First-principles data

Task: estimate the MACE-MPA-0 (machine-learned potential) result for Co9S8 (space group Fm-3m) (+0.75% biaxial strain in the (001) plane).
Answer: atomic volume 14.0 Å³/atom
Measurements on unstrained Co9S8 (Fm-3m) find a volume of 14.39 Å³/atom (diffraction).

Q: What does optB86b-vdW give for TiMg2O4 (space group No. 164)?
A: The theoretical min. direct gap is 4.488 eV.

Task: estimate the DFT (r2SCAN) result for In2Mn3Re3C2 (space group No. 115) (remark: not the ground state).
Answer: DOS within ~0.2 eV of EF 0.607 states/eV per atom, near-EF spin polarization -41.88 % and largest single-site spin moment (m_max) 3.288 μB

Task: estimate the HSE06@PBE result for AlBAs2 (space group No. 160) (uniaxial [1-100] strain of +3.6%, laterally clamped).
Answer: theoretical min. direct gap 0.842 eV

Q: What does DFT (r2SCAN) give for willemite-II Si3N4 (space group No. 220)?
A: The lowest Γ-point phonon frequency excluding acoustic modes (imaginary reported as negative) is 290.8 1/cm and the average high-frequency dielectric constant is 4.374.
Experimentally, Si3N4 (amorphous) has an electronic permittivity of 4.2.

Task: estimate the DFT-PBEsol result for SnGeSi10 (space group No. 8) (biaxially strained by +2.4% in the (001) plane).
Answer: atomic volume 22.1 Å³/atom

Task: estimate the DFT-PBEsol result for cubic TiH2.
Answer: lowest Γ-point phonon frequency excluding acoustic modes (imaginary reported as negative) 1162 1/cm

Q: What does optB88-vdW give for NiWO4 (space group Cmmm) (spins alternating (010) planes)?
A: The DOS within ~0.4 eV of EF is 0.316 states/eV per atom, the largest single-site spin moment (m_max) is 1.223 μB and the E − E(FM start) is 4.25 meV per Ni atom.
Measurements on NiWO4 (P2/c) find an ordered moment of 2.25 μB (single crystal, for Ni, single-crystal neutron diffraction).